DFT results

Task: estimate the DFT-PBEsol result for K<sub>4</sub>GaTaCl<sub>12</sub> (R-3m, No. 166).
Answer: V/N 27 Å³/atom

Q: What does MACE-MPA-0 (machine-learned potential) give for Cd<sub>2</sub>Mg<sub>3</sub>S<sub>3</sub>Se<sub>2</sub> (R3m, No. 160)?
A: The V/N is 26 Å³/atom.

Q: What does DFT-PBEsol give for TaNbAl6 (P4/mmm)?
A: The V/N is 16 Å³/atom.

Task: estimate the DFT-PBE result for LaBiAl2O6 (R32) (+0.75% biaxial strain in the (0001) plane).
Answer: V/N 11 Å³/atom

Q: What does DFT-r2SCAN give for Cd<sub>4</sub>MgSe<sub>5</sub> (I-4m2, No. 119)?
A: The V/N is 28 Å³/atom.

Q: What does DFT-PBE give for TaO<sub>2</sub>F (P4<sub>2</sub>/mmc, No. 131) (at 3 GPa)?
A: The V/N is 15 Å³/atom.

Task: estimate the SevenNet-0 (machine-learned potential) result for HfZrO4 (Pc).
Answer: V/N 12 Å³/atom

Task: estimate the DFT-PBE result for Ni₁₀ErSi₂ (No. 129).
Answer: V/N 12 Å³/atom
Experimentally, Ni10ErSi2 (P4/nmm) has a volume of 11.95 Å³/atom (diffraction).

Q: What does DFT (LDA) give for In<sub>3</sub>GaTe<sub>4</sub> (I422, No. 97) (+2.25% biaxial strain in the (001) plane)?
A: The V/N is 29 Å³/atom.

Task: estimate the DFT (LDA) result for A15-type V<sub>3</sub>Ge (-1.5% biaxial strain in the (001) plane).
Answer: V/N 12 Å³/atom
When unstrained V3Ge (Pm-3n) is measured, the volume is 13.48 Å³/atom (diffraction).

Task: estimate the PET-OMAD-S (machine-learned potential) result for berlinite AlPO4 (P3121).
Answer: V/N 13 Å³/atom
When it is measured, the volume is 12.86 Å³/atom (diffraction).

Task: estimate the DFT-r2SCAN result for α-LiGaO<sub>2</sub> (+1.2% uniaxial strain along [11-20]).
Answer: V/N 9 Å³/atom
As measured, unstrained LiGaO2 (Pna21) has a volume of 10.75 Å³/atom (diffraction).

Task: estimate the PET-MAD-S 1.6 (machine-learned potential) result for NiTi martensite (-3% biaxial strain in the (010) plane).
Answer: V/N 13 Å³/atom
Experimentally, unstrained NiTi (P21/m) has a volume of 13.70 Å³/atom (diffraction).

Q: What does PBE+D3(BJ) give for CdTeMoO<sub>6</sub> (P-42<sub>1</sub>m, No. 113) (-1% biaxial strain in the (001) plane)?
A: The V/N is 14 Å³/atom.
Measurements on unstrained CdTeMoO6 (P-421m) find a volume of 14.07 Å³/atom (293 K, diffraction).

Task: estimate the DFT-r2SCAN result for Co<sub>2</sub>Pd<sub>3</sub>Si<sub>10</sub> (I4/mmm, No. 139) (+0.8% biaxial strain in the (001) plane).
Answer: V/N 14 Å³/atom

Q: What does DFT (LDA) give for CoNi<sub>2</sub>Si<sub>6</sub> (Immm, No. 71)?
A: The V/N is 12 Å³/atom.